With r²SCAN+rVV10, we obtain for Ba2CrNbO6 (space group Fm-3m) (+1.6% axial strain in the [111] direction) (remark: not the ground state) an electron effective mass m* of 0.62 m_e. Calculations on Ti2CoNiSi2 (space group R3m) with HSE06 hybrid DFT yield a formation enthalpy of -0.30 eV atom⁻¹. With r2SCAN meta-GGA, we obtain for Pb3SrTa2O9 (space group P-3m1) a formation enthalpy of -2.39 eV atom⁻¹. Calculations on orpiment (As2S3) (space group P21/c) with r²SCAN+D3(BJ) yield an electron effective mass m* of 1.05 m_e. Calculations on CuAlS2 (space group P42/m) with PET-OMat-S (machine-learned potential) yield a formation enthalpy of -0.72 eV atom⁻¹. Calculations on PbGeBr4 (space group P2/m) with optB88-vdW yield an electron effective mass m* of 0.38 m_e. Calculations on C6H3F3 (space group C2/c) (external pressure of 1.5 GPa) with r²SCAN+D4 yield an electron effective mass m* of 2.72 m_e. With DFT (PBEsol), we obtain for VMnFeGa (space group F-43m) a mean atomic volume of 11.5 A^3/atom. With r2SCAN meta-GGA, we obtain for LaRuSi2 (space group Cmcm) an electronic density of states near the Fermi level (within about 0.2 eV) of 0.412 states/eV per atom, a polycrystalline shear modulus in the Voigt-Reuss-Hill approximation of 72.52 GPa, a Hill-averaged Young's modulus of 180.4 GPa, a VRH Poisson's ratio of 0.244, a polycrystalline longitudinal sound velocity of 5.780 km/s and a transverse acoustic velocity vT in polycrystalline form of 3.365 km/s. When C6H10Br2HgN2S4 (P-1) is measured, a = 7.623, b = 8.951, c = 10.914 Å (293 K, X-ray diffraction, on the paper's own axes). Calculations on C6H10Br2HgN2S4 (space group P-1) (external pressure of 1.5 GPa) with HSE06+D3 yield a length of lattice vector a of 7.368 Å, a lattice constant b of 8.741 Å, a lattice parameter c of 10.66 Å, a density of 3.070 g/cm³, a mean NN distance of 1.344 Å and a minimum distance from H to its nearest neighbors of 1.022 Å. With r2SCAN meta-GGA, we obtain for AuAgCo6In4 (space group P3m1) a formation enthalpy of 0.18 eV atom⁻¹. With PBEsol+DMFT, we obtain for NiMgAs (space group F-43m) a highest long-lived on-site d-electron moment in the paramagnetic (PM) phase of 0.075 μ_B, a largest equal-time local magnetic moment of any d shell of 0.917 μ_B and a quasiparticle mass renormalisation of 1.242. Calculations on MoW3S7Te (space group P3m1) with rVV10 yield a compression modulus of 57 GPa. With HSE06 hybrid DFT, we obtain for Cu2VGaO4 (space group P-6m2) a maximum spin magnetic moment on a single atom of 1.851 μ_B. With r2SCAN meta-GGA, we obtain for Ni2Pd2Cu (space group Cmcm) an electronic density of states near the Fermi level (within about 0.2 eV) of 1.006 states/eV per atom, a spin polarization ratio near the Fermi energy of -72.74 % and a maximum spin magnetic moment on a single atom of 0.957 μ_B. With HSE06 hybrid DFT, we obtain for Ca2Rh (space group I4/mcm) a mean atomic volume of 26.0 A^3/atom.